formula; space group; case; method; remark; result; measured
monoclinic C4H8CuN2O4; P21/c; 6 GPa; PBEsol+DMFT; -; "maximum long-time d-shell magnetic moment in the paramagnetic phase 0.805 μB; largest instantaneous d-electron local moment 0.910 μB"; -
NbS2; C2/m; -; r2SCAN+D3(BJ); doubtful: the cell's symmetry or starting geometry may have kept it from a lower structure; avg. NN distance at the S site (3 neighbors) 2.471 Å; -
tetragonal HfOs4Zn2Ge; P4/mmm; -; HSE; without LO-TO splitting; highest Γ-point phonon frequency 261 cm⁻¹; -
RePtS2Se2; Cm; -; BEEF-vdW; doubtful: it includes the strain energy of another functional's geometry; formation energy from the elements -0.12 eV/atom; -
tetragonal LaCdGa2Al4; P4/mmm; -; MACE-MPA-0 (machine-learned potential); doubtful: it relaxed to a cell whose proportions differ from the given one's by over 8%; bulk modulus K 69 GPa; -
monoclinic Pb2HgS2Te; Cm; -; CAM-B3LYP; -; computed direct band gap 4.209 eV; -
tetragonal GdScSi; I4/mmm; +1.5% (001) biaxial strain; GGA-PBEsol; -; "cell length a 4.230 Å; lattice parameter c 15.35 Å; theoretical density 5.572 g cm⁻³; mean nearest-neighbour distance 2.915 Å; shortest Gd–neighbor distance in the first coordination shell 3.025 Å; d_max from Gd to its first coordination shell 3.095 Å"; unstrained GdScSi (I4/mmm): a = 4.234, c = 15.443 Å (powder X-ray diffraction)
orthorhombic ordered Mg0.5Zn0.5GaAlO4; Imm2; -1% (001) biaxial strain; evGW0@r2SCAN; -; "strong-absorption onset (α = 10 μm⁻¹) 7.163 eV; reflectivity at 589 nm 6.779 %; n(589 nm) 1.704; 589 nm extinction coefficient 0.000; n(193 nm) 1.941; 193 nm extinction coefficient 0.006"; -